LDA predicts that MgSiN2 (space group #156) has an average volume per atom of 11 Å³/atom.
r2SCAN+D3(BJ) gives MoSSe (space group #156) an average volume per atom of 19 Å³/atom.
LDA gives ZrSe2 (space group #137) an average volume per atom of 23 Å³/atom.
GFN1-xTB (tight binding) gives Co3NiSi8 (space group #12) an average volume per atom of 14 Å³/atom.
LDA predicts that TiSiN2O (space group #9) ((001) plane strained biaxially by -1.2%) has an average volume per atom of 14 Å³/atom.
rev-vdW-DF2 gives Ge2InSbTe5 (space group #164) ((0001) plane strained biaxially by +1.6%) an average volume per atom of 30 Å³/atom.
PET-OMat-S (machine-learned potential) predicts that CoPd2Ni (space group #25) has an average volume per atom of 13 Å³/atom.
PET-OMAD-S (machine-learned potential) predicts that tetragonal WSi2 (-1.5% uniaxial deformation along [100]) has an average volume per atom of 13 Å³/atom. Measurements on unstrained WSi2 (I4/mmm) find a volume of 13.48 Å³/atom (diffraction).
PBE predicts that TaW2O8 (space group #65) has an average volume per atom of 12 Å³/atom.
vdW-DF-cx gives AgGaO2 (space group Cmmm) an average volume per atom of 15 Å³/atom. As measured, AgGaO2 (Pna21) has a volume of 13.59 Å³/atom (293 K, diffraction).
PBE gives Si4CGe3 (space group #6) (+1.2% uniaxial deformation along [001]) an average volume per atom of 19 Å³/atom.
Stillinger-Weber (force field) gives Cd2ZnSe3 (space group #44) an average volume per atom of 26 Å³/atom.
PBEsol gives GaAlP2 (space group #115) an average volume per atom of 20 Å³/atom.
PBEsol predicts that KLaTi2O6 (space group #38) (at 2 GPa) (remark: doubtful) has an average volume per atom of 12 Å³/atom.
WC predicts that AgCuAuSn (space group #216) has an average volume per atom of 17 Å³/atom.
PBEsol gives Hf4ZrN5 (space group R-3m) an average volume per atom of 11 Å³/atom.